{"compound": "cubic NiCo3Si8", "space_group": "Pm-3m", "system": "uniaxial [110] strain of -1%", "method": "LDA", "near-Fermi-level density of states (DOS, window half-width ≈ 0.4 eV) [states/eV per atom]": 0.295}
{"compound": "hexagonal tin dioxide", "space_group": "P63mc", "system": "(0001) biaxial strain, ε = +1.5%", "method": "PBE+D3(BJ)", "remark": "doubtful", "average ε_∞": 4.482, "measured": "unstrained SnO2 (rutile, P42/mnm): electronic permittivity 4 (directional average)"}
{"compound": "VW2NbS8", "space_group": "Pmm2", "system": "+2% uniaxial strain along [100]", "method": "r²SCAN+rVV10", "magnetic moment [Bohr magnetons per atom]": 0.15}
{"compound": "Cd2PI", "space_group": "R3m", "method": "LDA", "remark": "doubtful: the gap is so narrow that the bands may be crossed or inverted", "calculated band gap [eV]": 0.09}
{"compound": "trigonal Mg4SeTe3", "space_group": "P3m1", "system": "(0001) biaxial strain, ε = -0.5%", "method": "SevenNet-l3i5 (machine-learned potential)", "energy relative to the unstrained structure [meV/atom]": 0.324, "mean biaxial stress (tension positive) [GPa]": -0.322}
{"compound": "InTlNSb", "space_group": "P3m1", "method": "PBE", "density of states at the Fermi level [states/eV per atom]": 0.426}
{"compound": "hexagonal Pd9Re", "space_group": "P-6m2", "method": "PBEsol", "near-Fermi-level density of states (DOS, window half-width ≈ 0.2 eV) [states/eV per atom]": 1.751}
{"compound": "Mo", "space_group": "Im-3m", "method": "revPBE", "near-Fermi-level density of states (DOS, window half-width ≈ 0.2 eV) [states/eV per atom]": 0.640, "mean Fermi velocity ⟨v_F⟩ [10⁵ m/s]": 7.614}
{"compound": "rhombohedral copper antimony diselenide", "space_group": "R3m", "method": "LDA", "near-Fermi-level density of states (DOS, window half-width ≈ 0.2 eV) [states/eV per atom]": 0.464}
{"compound": "PtZrSe2Te2", "system": "free-standing 2D crystal, under an in-plane biaxial strain of +3%", "method": "HSE06@PBE", "calculated band gap [eV]": 0.89}
{"compound": "orthorhombic GaInSe2", "space_group": "I222", "system": "uniaxial [010] strain of +1%", "method": "PBEsol", "energy relative to the unstrained structure [meV/atom]": 0.255, "uniaxial stress σ (positive in tension) [GPa]": 0.402}
{"compound": "cubic SnBaN3", "space_group": "Pm-3m", "system": "under 1.5 GPa pressure", "method": "PET-MAD-S 1.6 (machine-learned potential)", "cell volume per atom [A^3/atom]": 15.1}
{"compound": "tetragonal NbTaNa2O6", "space_group": "P4/mmm", "method": "PBEsol", "elastic stiffness constant C33 [GPa]": 454.9, "elastic stiffness constant C44 [GPa]": 77.76, "Poisson's ratio (Voigt–Reuss–Hill average)": 0.264, "speed of sound (longitudinal, polycrystalline) [km/s]": 7.902, "v_t (polycrystal) [km/s]": 4.474, "Debye temperature derived from elastic moduli [K]": 642.0}
{"compound": "galena (lead sulfide)", "method": "PBEsol", "arithmetic mean of the Voigt and Reuss shear moduli [GPa]": 32.91, "Hill-averaged Young's modulus [GPa]": 83.44, "elastic stiffness constant C11 [GPa]": 148.8, "elastic stiffness constant C12 [GPa]": 15.39, "elastic stiffness constant C44 [GPa]": 19.63, "measured": "shear modulus 34.3 GPa (isotropic-solid value), Young's modulus 68.95 GPa (polycrystal, resonant ultrasound spectroscopy), C11 127 GPa (rock salt, 300 K), C12 28.9 GPa (galena, 298 K), C44 23 GPa (300 K)"}
{"compound": "tetragonal NiMn2", "space_group": "I4/mmm", "method": "PET-OMat-S (machine-learned potential)", "remark": "not the ground state", "E_f [eV atom⁻¹]": 0.01}
{"compound": "tetragonal AuCd2", "space_group": "I4/mcm", "method": "AM05", "calculated band gap [eV]": 0.00}
{"compound": "rock-salt strontium telluride", "system": "+1.6% biaxial strain parallel to (001), zero out-of-plane strain", "method": "r²SCAN", "remark": "without LO-TO splitting", "highest phonon wavenumber at q = 0 (without LO–TO splitting) [cm^-1]": 119}
{"compound": "hexagonal titanium carbide", "space_group": "P63/mmc", "system": "(10-10) biaxial strain, ε = -1%", "method": "PET-OMat-S (machine-learned potential)", "cell volume per atom [A^3/atom]": 12.1, "measured": "unstrained TiC (Fm-3m): volume 10.13 Å³/atom (diffraction)"}
{"compound": "hexagonal Nb5HfN6", "space_group": "P-6m2", "method": "PET-MAD-S 1.6 (machine-learned potential)", "cell volume per atom [A^3/atom]": 10.8}
{"compound": "lead(II) oxide", "system": "free-standing 2D crystal, +1.5% in-plane uniaxial strain perpendicular to the shortest lattice vector", "method": "rSCAN", "E_vac − E_CBM [eV]": 1.92}
{"compound": "La6AlPb", "space_group": "P4/mmm", "method": "PET-OMat-S (machine-learned potential)", "arithmetic mean of the Voigt and Reuss shear moduli [GPa]": 17.68, "Hill-averaged Young's modulus [GPa]": 45.93, "elastic stiffness constant C11 [GPa]": 51.20, "elastic stiffness constant C12 [GPa]": 30.92, "elastic stiffness constant C13 [GPa]": 31.21, "elastic stiffness constant C33 [GPa]": 54.35}
{"compound": "GaAlAsSb", "space_group": "P3m1", "system": "-1% biaxial strain in the (0001) plane", "method": "PET-MAD-S 1.6 (machine-learned potential)", "lowest zone-center optical phonon frequency (negative if imaginary) [cm^-1]": 57.54}
{"compound": "tetragonal AgRbO", "space_group": "I4/mmm", "system": "lattice fixed to that of KAgO", "method": "r²SCAN", "calculated smallest valence-to-conduction band gap at the same k-point [eV]": 1.839}
{"compound": "tetragonal Hf2CaSrO6", "space_group": "P4/mmm", "method": "PBE0@PBE", "calculated smallest valence-to-conduction band gap at the same k-point [eV]": 6.361}